Computed values

Al$_2$IrNb (I$\bar{4}$m2, #119) was studied in DFT (PBEsol), where its density equals 9.313 g/cm³, its mean distance to the nearest neighbour equals 2.721 Å, its lattice constant a equals 3.848 Å, its lattice constant c equals 8.168 Å and its mean distance from the Ir site to its 12 nearest neighbours equals 2.777 Å.
Within PET-MAD-S 1.6 (machine-learned potential), Pb3STe2 (I4/mmm) (remark: without LO-TO splitting) is found to have a highest zone-center phonon of 165 cm⁻¹.
FeInCo$_3$O$_6$ (Cm, #8) was studied in PBE+U, where its magnetic moment equals 0.00 μB per atom.
Within r²SCAN+rVV10, PtTe$_2$ (P$\bar{3}$m1, #164) (remark: doubtful) is found to have a mean Fermi velocity of 5.588 10⁵ m/s.
Within PET-OMat-S (machine-learned potential), HfFe$_2$BaO$_6$ (R32, #155) (remark: not the ground state) is found to have a lowest optical phonon at the zone centre (negative if imaginary) of -237.0 cm⁻¹.
Within DFT (PBE), SnK$_2$Se$_3$ (P$\bar{1}$, #2) (remark: doubtful: it includes the strain energy of another functional's geometry) is found to have a formation energy of -0.89 eV per atom.
SnCoO$_3$ (R$\bar{3}$, #148) was studied in rigid-ion Morse (force field) (remark: not the ground state), where its volume equals 11.5 Å³ per atom.
TiPbSr$_2$O$_6$ (I4/m, #87) was studied in SevenNet-0 (machine-learned potential), where its energy relative to the P4/mmm structure equals -49.11 meV/atom.
Within DFT (PBEsol), NbAs (I41md) (+1% biaxial strain in the (110) plane) is found to have a volume of 17.4 Å³ per atom. Experiment gives unstrained NbAs (I41md) a volume of 17.39 Å³/atom (diffraction).
Within DFT (PBEsol), Ga$_3$Mn$_6$MgAs$_3$ (P$\bar{6}$m2, #187) is found to have a magnetic moment of 0.97 μB per atom.
PbCoNa2O4 (C2/m, no. 12) was studied in DFT (PBE), where its density equals 6.223 g/cm³, its mean distance to the nearest neighbour equals 2.230 Å, its lattice constant a equals 11.09 Å, its lattice constant b equals 3.253 Å, its lattice constant c equals 5.650 Å and its β of the conventional cell equals 99.88 °.
HfSiC$_2$ (P3m1, #156) (ε$_{biax}$ = -1.5% in the (11$\bar{2}$0) plane) was studied in DFT (LDA), where its computed band gap equals 0.79 eV.
Within DFT (r2SCAN), CoIr$_2$Ru$_2$ (R3m, #160) (remark: doubtful: it includes the strain energy of another functional's geometry) is found to have a formation energy of 0.07 eV per atom.
Within WC, AlCaLiF$_6$ (LiCAF) (remark: doubtful: it includes the strain energy of another functional's geometry) is found to have a formation energy of -3.57 eV per atom.
Within DFT (PBEsol), Co2PF (R-3m) is found to have a volume of 10.1 Å³ per atom.
Within PBE+U, Tl3NiF6 (Fm-3m) is found to have a largest spin moment on one atom of 1.770 μB.
Within DFT (PBEsol), Cu$_3$CdMg$_2$O$_6$ (R32, #155) is found to have a formation energy of -1.27 eV per atom.
InLi$_2$Sb (P4/mmm, #123) (ε$_{biax}$ = +2.4% in the (001) plane) was studied in SCAN (remark: doubtful: the k-mesh, or the interpolation on it, may be too coarse), where its volume equals 20.3 Å³ per atom.
Within DFT (r2SCAN), TiW$_2$ZrSi$_4$ (Pmm2, #25) is found to have a formation energy of -0.21 eV per atom.
Al$_2$In (I4/mmm, #139) was studied in PET-OMAD-S (machine-learned potential), where its elastic constant C44 equals 6.84 GPa, its Poisson's ratio (Hill average) equals 0.410, its longitudinal speed of sound in a polycrystal equals 3.846 km/s, its transverse speed of sound in a polycrystal equals 1.501 km/s and its elastic Debye temperature equals 188.6 K.
WRe (Cmmm) was studied in DFT (PBE), where its volume equals 15.6 Å³ per atom.
ZrNb3C4 (R-3m) (-3% biaxial strain in the (0001) plane) was studied in DFT (PBE), where its density of states within about 0.2 eV of the Fermi level equals 0.322 states/eV per atom, its energy relative to the unstrained cell equals 39.57 meV/atom and its mean in-plane stress, positive in tension equals -18.58 GPa.
Within PBE+D3(BJ), In$_4$Se$_3$S (P3m1, #156) (remark: without LO-TO splitting) is found to have a highest zone-center phonon of 259 cm⁻¹.
Within DFT (r2SCAN), Ti$_2$BiKO$_6$ (I$\bar{4}$2m, #121) is found to have a volume of 11.7 Å³ per atom.
In5AlN3Sb3 (Pm) was studied in DFT (r2SCAN), where its density of states within about 0.4 eV of the Fermi level equals 0.190 states/eV per atom.
SnGaZr$_6$ (P$\bar{6}$m2, #187) (ε$_{biax}$ = -3% in the (0001) plane) was studied in DFT (PBE), where its lattice constant a equals 6.038 Å, its lattice constant c equals 5.230 Å, its density equals 7.399 g/cm³, its mean distance to the nearest neighbour equals 2.990 Å, its shortest distance from Ga to its first shell of neighbours equals 3.019 Å and its longest distance from Ga to its first shell of neighbours equals 3.127 Å.
Within PBE+D3(BJ), InB2As3 (P-6m2) is found to have a formation energy of 0.40 eV per atom.
MoAlN2 (P3m1) was studied in AM05, where its formation energy equals -0.78 eV per atom.
Within SCAN, Mn6InSn (P-6m2) (remark: not the ground state) is found to have a magnetic moment of 2.37 μB per atom.
high quartz (SiO$_2$) was studied in MACE-MPA-0 (machine-learned potential), where its volume equals 14.0 Å³ per atom. Measurements on it find a volume of 13.23 Å³/atom (diffraction).
Within HSE06@PBE, HgZn$_2$MgSe$_4$ (Pmm2, #25) ((001) plane strained biaxially by +1%, remaining dimensions unchanged) is found to have a computed band gap of 1.46 eV.
Within SevenNet-0 (machine-learned potential), NbCrS$_2$O$_{10}$ (P4, #75) (under uniaxial strain of +2% in the [100] direction) (remark: doubtful: the cells may differ in a second way, such as a distortion that only some of them made, so their differences needn't come from the stated change) is found to have a volume of 12.3 Å³ per atom.